Simulation summary

| Crystal | Symmetry | Case | Functional | Remark | Average volume per atom [Å^3/atom] | lab value |
|---|---|---|---|---|---|---|
| GaAlBP3 | P3m1 | at 4 GPa | PBEsol | - | 16.7 | - |
| A15 Mo3Si | Pm-3n | - | r²SCAN+rVV10 | - | 14.5 | volume = 14.58 Å³/atom (diffraction) |
| MoSTe | Cm | - | r²SCAN+rVV10 | - | 22.2 | - |
| In₄AlP₅ (indium aluminum phosphide) | #160 | - | BLYP+D3(BJ) | - | 24.9 | - |
| BaCa5Ga2O2 | I4/mmm | - | vdW-DF3-opt1 | - | 22.5 | - |
| BaPbBO3Br | P3 | +2.4% biaxial strain in the (0001) plane | PBEsol | - | 22.9 | - |
| GeSi₃ | #8 | - | HISS | - | 20.5 | - |
| BaSrMg₄As₄ (barium strontium magnesium arsenide) | #12 | - | WC | - | 25.9 | - |
| Hf₂CuNi₃Al₂ intermetallic | #115 | - | r²SCAN+rVV10 | - | 13.9 | - |
| Ba₂LaNbO₆ (barium lanthanum niobium oxide) | #12 | - | HSE06 | - | 16.0 | volume = 15.61 Å³/atom (300 K, diffraction) |
| InP (indium phosphide) | - | - | r2SCAN | - | 25.8 | volume = 25.27 Å³/atom (diffraction) |
| YAl₂N₃ (yttrium aluminum nitride) | #44 | - | HSE06 | - | 12.5 | - |
| Cs2CrF5 | P4/mmm | - | MACE-MPA-0+D3(BJ) (machine-learned potential) | - | 23.0 | - |
| Na₃LiB₂F₁₀ | #12 | - | vdW-DF-cx | - | 12.9 | - |
| CuNiO₂ (copper nickel oxide) | #12 | - | PBEsol | doubtful: it relaxed to a cell whose proportions differ from the given one's by over 8% | 10.1 | - |
| Pt₂AuCu intermetallic | #123 | - | LDA | - | 14.3 | - |